We ran vdW-DF-cx on the point defect V$_{Mo}$ (q = 0) in NbMoS$_2$Se$_2$ [P-6m2, no. 187] (24-atom supercell) and found that its electronic DOS in a window of about ±0.4 eV centered on the Fermi energy is 0.695 states/eV per atom.
When a free-standing 2D crystal of BiSbS$_2$I$_2$ [Pmc2$_1$, no. 26] (number of layers: 1) is calculated with PBE+D3(BJ), the calculated minimum direct band gap is 1.878 eV.
We ran DFT-PBEsol on the (101) surface of Bi2O2Te [I4/mmm] (7.7 Å film) and found that its E$_{vac}$ − E$_{VBM}$ is 4.23 eV.
We ran DFT-PBEsol on the InGaAlN$_3$(11-20) surface [P3m1, no. 156] (film 9.8 angstroms in thickness) and found that its surface formation energy is 1.59 J/m^2.
We ran DFT-HSE06 on the point defect V$_{Al}$ (q = 0) (site 3 of 3) in ordered Ga$_{0.5}$Al$_{1.5}$O$_3$ [R3, no. 146] (40-atom supercell) and found that its calculated width of the largest electronic gap close to E$_F$ is 5.362 eV, its calculated gap between the highest occupied and lowest unoccupied levels is 0.331 eV, its total spin magnetic moment of the cell is 3 μB and its maximum site-projected spin moment is 0.534 μB. As measured, Ga0.5Al1.5O3 (alloy, R-3c) has a band gap of 7.88 eV (film, XPS energy-loss onset).
When WCrSi$_4$ [Cmmm, no. 65] is calculated with PET-OMat-S (machine-learned potential), the bulk modulus is 207 GPa.
When the (11-20) surface of Pb3CdTe4 [R-3m] (11.2 Å film) is calculated with DFT-PBE, the calculated VBM–CBM gap is 0.56 eV.
When the cotunnite-type SrH$_2$(001) surface (film 10.8 angstroms in thickness) is calculated with DFT-r2SCAN, the film thickness measured between the outermost atomic centers is 9.474 Å and the shortest interatomic distance is 2.390 Å.